DFT results

We ran GGA-PBE on Lu2FeAlO6 (I4/m) (remark: not the ground state; doubtful: it includes the strain energy of another functional's geometry) and found that its formation energy is -2.72 eV per atom.

When Se (P3₁21) is calculated with MACE-MPA-0+D3(BJ) (machine-learned potential) (remark: doubtful: it relaxed to a cell whose proportions differ from the given one's by over 8%), the cell volume per atom is 28.7 Å^3/atom. In experiments on it, the volume is 27.26 Å³/atom (diffraction).

We ran MACE-MPA-0 (machine-learned potential) on WMoN₂ (C2/m) (+1% uniaxial strain along [010], other dimensions held) and found that its ΔE vs. the undeformed cell is 2.150 meV per atom and its σ (uniaxial, tension positive) is 6.810 GPa.

We ran PBE+D3(BJ) on Ga₄TeSe₃ (P3m1) (at 3 GPa) and found that its harmonic mean of the directional hole effective masses is 0.147 m_e.

When In₂Ga₃Sb₅ (R3m) is calculated with LDA, the DOS within ~0.2 eV of E_F is 0.033 states/eV per atom.

When CrMoCN (R3m) is calculated with PET-OMat-S (machine-learned potential), the formation energy is -0.14 eV per atom.

When PbMg2Se3 (P-3m1) is calculated with GGA-PBE, the computed minimum direct energy gap is 1.255 eV.

When Nb₂TaRe (P2/m) is calculated with MACE-MPA-0 (machine-learned potential), the compression modulus is 254 GPa.

We ran LDA on Zr2TiSSe5 (Cm) (at 4 GPa) and found that its cell volume per atom is 20.4 Å^3/atom.

We ran PBE+D3 on Ba₃SSe₂ (P6̄m2) and found that its frequency of the lowest Γ-point optical mode (negative values denote imaginary frequencies) is 32.10 cm^-1.

We ran GLLB-SC on SnSiC₂ (P3m1) and found that its computed minimum direct energy gap is 2.728 eV.

We ran GGA-PBEsol on a sheet of BiSb₃Se₃Te₃ (+1.2% biaxial strain in its plane) and found that its harmonic mean of the directional hole effective masses is 0.764 m_e, its ΔE vs. the undeformed cell is 1.891 meV per atom and its avg. in-plane σ_2D (tension > 0) is 0.962 N/m.

When LaScO₃ (P3m1) is calculated with GGA-PBEsol, the computed band-gap energy is 3.52 eV. Measurements on LaScO3 (Pnma) find a band gap of 6.0 eV (onset of optical conductivity).

We ran MACE-MPA-0 (machine-learned potential) on KYSn₂O₆ (Amm2) (at 7.5 GPa) and found that its cell volume per atom is 13.0 Å^3/atom.

When HfTi3O8 (Pmmm) is calculated with TPSS, the harmonic mean of the directional hole effective masses is 2.264 m_e.

When a sheet of Hf₂S₂SeTe (+1.2% biaxial strain in its plane) is calculated with SevenNet-l3i5 (machine-learned potential), the ΔE vs. the undeformed cell is 2.525 meV per atom and the avg. in-plane σ_2D (tension > 0) is 0.811 N/m.